Computed values

compound; space group; theory; KR (300 K, MLIP) [GPa]; lab value
B1 ZrC; -; a learned potential, Reuss's bound at 300 K, on a structure that the potential relaxed and DFT didn't; 232.6; bulk modulus = 206 GPa (298 K)
Ba2ZnTeO6; Fm-3m; a learned potential, Reuss's bound at 300 K, on a structure that the potential relaxed and DFT didn't; 133.7; Ba2ZnTeO6 (12-layer polytype, R-3m): bulk modulus = 108 GPa (powder, synchrotron X-ray diffraction in a diamond anvil cell with neon)
pseudobrookite CoTi2O5; -; a learned potential, Reuss's bound at 300 K, on a structure that the potential relaxed and DFT didn't; 184.5; -
zinc titanium nitride (ZnTi4N3); Cmcm; a learned potential, Reuss's bound at 300 K, on a structure that the potential relaxed and DFT didn't; 190.1; -
CrGeO4; I41md; a learned potential, Reuss's bound at 300 K, on a structure that the potential relaxed and DFT didn't; 255.7; -
La-Zn-Al compound LaZn9Al2; I41/amd; a learned potential, Reuss's bound at 300 K, on a structure that the potential relaxed and DFT didn't; 73.3; -
CrVO4-III; -; a learned potential, Reuss's bound at 300 K, on a structure that the potential relaxed and DFT didn't; 102.2; bulk modulus = 63 GPa (CrVO4-type)
Ti-Ni-Cu compound Ti2Ni3Cu3; R32; a learned potential, Reuss's bound at 300 K, on a structure that the potential relaxed and DFT didn't; 153.6; -
bunsenite (NiO); -; a learned potential, Reuss's bound at 300 K, on a structure that the potential relaxed and DFT didn't; 206.2; bulk modulus = 205 GPa
Ba2MgWO6; Fm-3m; a learned potential, Reuss's bound at 300 K, on a structure that the potential relaxed and DFT didn't; 134.0; bulk modulus = 137 GPa (powder, high-pressure equation of state)